First-principles data

1. ZnPbF6 (space group R-3): SOGGA wavenumber of the lowest-lying optical phonon at the Brillouin zone centre (negative if imaginary) 111.8 1/cm
2. PbCs₂BrCl₂I (space group Imm2): DFT-PBEsol heat of formation -1.57 eV atom⁻¹
3. LuNbS4 (space group I41/a): PET-OMAD-S (machine-learned potential) (remark: doubtful: the cell is unstable against strain in DFT) C11 82.42 GPa, C12 79.55 GPa, C13 40.27 GPa, C33 70.60 GPa, C44 -0.48 GPa
4. In4Sb3P (space group Cm), +2% uniaxial strain along [001], other dimensions held: DFT-r2SCAN (remark: doubtful: differences from other cells or methods may come from unequal k-meshes, smearings or other settings) wavenumber of the lowest-lying optical phonon at the Brillouin zone centre (negative if imaginary) 31.79 1/cm
5. intermetallic SrAuZn (space group Imma): PET-OMat-S (machine-learned potential) heat of formation -0.46 eV atom⁻¹
6. Zn₃BeSTe₃ (space group R3m): r2SCAN+D3(BJ)-ATM (remark: without LO-TO splitting) highest optical phonon frequency at Γ 433 1/cm
7. Hf₃Se₄Te₂ (space group C2/m), (100) in-plane biaxial strain of -4.5%: r2SCAN+D3(BJ) calculated band-gap energy 0.00 eV
8. Ga₂Se₂Te (space group I4₁md), under uniaxial strain of -0.5% in the [001] direction: DFT-PBEsol calculated band-gap energy 1.58 eV
9. magnesium tin zinc oxide (Mg₃Sn₂ZnO₆) (space group Pm): B3LYP calculated direct gap Eg,dir 3.408 eV
10. intermetallic RhPb₂ (space group Fm-3m): DFT-HSE06 volume 23.7 Å³ per atom [measured: RhPb2 (I4/mcm): volume = 21.64 Å³/atom (diffraction)]
11. Al₃GaP₂Sb₂ (space group P-4m2), under uniaxial strain of +1% in the [001] direction: DFT-r2SCAN (remark: doubtful) static relative permittivity 11.7
12. intermetallic Ba₂Rh₂Zn (space group Immm): DFT-PBEsol (remark: without LO-TO splitting) highest optical phonon frequency at Γ 218 1/cm